DFT results

DFT-PBEsol gives alpha-hafnium (at 4 GPa) a V/N of 20.9 Å³/atom. When Hf (P63/mmc) at ambient pressure is measured, the volume is 22.35 Å³/atom (diffraction).

LAK gives TiSi2 (space group Fm-3m) a V/N of 17.7 Å³/atom. In the lab, TiSi2 (Fddd) shows a volume of 14.14 Å³/atom (diffraction).

MACE-MPA-0 (machine-learned potential) predicts that NaNGeO (space group R3m) has a V/N of 20.6 Å³/atom.

DFT-r2SCAN predicts that Ta (space group Im-3m) has a V/N of 18.1 Å³/atom. In experiments on it, the volume is 18.06 Å³/atom (diffraction).

PBEsol+D3(BJ) predicts that AlBPSb (space group P3m1) (at 12 GPa) has a V/N of 17.2 Å³/atom.

DFT-PBE predicts that hcp scandium (space group P63/mmc) has a V/N of 24.7 Å³/atom. When it is measured, the volume is 24.81 Å³/atom (diffraction).

optB88-vdW predicts that cubic strontium fluoride (space group Fm-3m) has a V/N of 16.5 Å³/atom. When it is measured, the volume is 15.54 Å³/atom (diffraction).

GFN1-xTB (tight binding) gives B20 cobalt monosilicide (space group P213) (at 4.5 GPa) a V/N of 11.2 Å³/atom.

GFN1-xTB (tight binding) gives face-centered cubic silver a V/N of 18.9 Å³/atom. In experiments on it, the volume is 17.06 Å³/atom (diffraction).

CHGNet 0.3.0 (machine-learned potential) gives rocksalt zirconium nitride (-1% (001) biaxial strain) a V/N of 12.2 Å³/atom. When unstrained ZrN (Fm-3m) is measured, the volume is 11.99 Å³/atom (diffraction).

MACE-MPA-0+D3(BJ) (machine-learned potential) predicts that high-pressure rhombohedral KO3Cl has a V/N of 17.5 Å³/atom. As measured, KO3Cl (P21/m) has a volume of 17.05 Å³/atom (diffraction).

DFT-PBEsol predicts that A7 antimony (+2% (0001) biaxial strain) has a V/N of 30.4 Å³/atom. When unstrained Sb (R-3m) is measured, the volume is 30.20 Å³/atom (diffraction).

DFT (LDA) gives Nb (niobium) (space group Im-3m) (at 15 GPa) a V/N of 16.2 Å³/atom. In experiments on Nb (Im-3m) at ambient pressure, the volume is 17.98 Å³/atom (diffraction).

PET-OMat-S (machine-learned potential) predicts that RhPtAl2 (space group P4/mmm) has a V/N of 14.1 Å³/atom.

DFT-PBE predicts that Cu3Au-type TiPt3 has a V/N of 15.4 Å³/atom. Measurements on it find a volume of 14.80 Å³/atom (diffraction).

DFT (LDA) gives rock-salt ScN (space group Fm-3m) (at 4 GPa) a V/N of 10.7 Å³/atom. Experimentally, ScN (Fm-3m) at ambient pressure has a volume of 11.46 Å³/atom (diffraction).